Cu3LiSe4Sr2 (P21/m, no. 11) by r2SCAN+rVV10 → V/N 20.4 Å³ per atom
K3Cu3As2 (R-3m) by r2SCAN+rVV10 → V/N 23.8 Å³ per atom
CdCrO4 (Cmcm, no. 63) by DFT-r2SCAN → V/N 14.3 Å³ per atom [experiment: volume = 14.29 Å³/atom (diffraction)]
BaNi2Ge2 (I4/mmm) by r2SCAN+rVV10 → V/N 19.9 Å³ per atom
Co2SiTi (Fm-3m, no. 225) by DFT-r2SCAN → V/N 11.7 Å³ per atom
Al2LuO6Sc (Pmn21, no. 31) by DFT-r2SCAN → V/N 9.6 Å³ per atom
FLiSSr (P4/nmm, no. 129) by DFT-r2SCAN → V/N 17.5 Å³ per atom
CsF6KMg2 (P4/mmm, no. 123) by DFT-r2SCAN → V/N 13.6 Å³ per atom
hexagonal Cu5Yb by DFT-r2SCAN → V/N 14.5 Å³ per atom [experiment: volume = 14.85 Å³/atom (diffraction)]
Cl3CsMg (P63/mmc, no. 194) by r2SCAN+rVV10 → V/N 27.4 Å³ per atom
LaN2Ta (P4/nmm, no. 129) by DFT-PBE → V/N 15.8 Å³ per atom
P2Ti (Pnma, no. 62) by DFT-r2SCAN → V/N 14.2 Å³ per atom
AuBiO8W2 (C2/c, no. 15) by DFT-r2SCAN → V/N 14.1 Å³ per atom
CsPbTeF7 (Pmn21) by DFT-r2SCAN → V/N 19.4 Å³ per atom
PdBi2 (I4/mmm) by r2SCAN+rVV10 → V/N 24.6 Å³ per atom [experiment: volume = 24.46 Å³/atom (diffraction)]
BrCY (C2/m, no. 12) by optB86b-vdW → V/N 21.4 Å³ per atom
AuCu4O10Sc5 (P63/mmc, no. 194) by DFT-HSE06 → V/N 13.0 Å³ per atom
AuGaHf (P-6m2, no. 187) by DFT-r2SCAN → V/N 18.1 Å³ per atom
N8O6P6Sr3 (P-3, no. 147) by DFT-r2SCAN → V/N 12.1 Å³ per atom [experiment: volume = 12.08 Å³/atom (293 K, diffraction)]
BiGeScTe4 (Cm, no. 8) by r2SCAN+rVV10 → V/N 32.1 Å³ per atom
BaBiClO2 (Cmcm, no. 63) by r2SCAN+rVV10 → V/N 21.5 Å³ per atom
Ba2TeF2 (I4/mmm) by r2SCAN+rVV10 → V/N 26.4 Å³ per atom
K12VO3(O2)(PO4)3 (P1), no spin by DFT-r2SCAN → V/N 16.9 Å³ per atom
La2Ni2GaGe3 (Amm2) by DFT (LDA) → V/N 18.3 Å³ per atom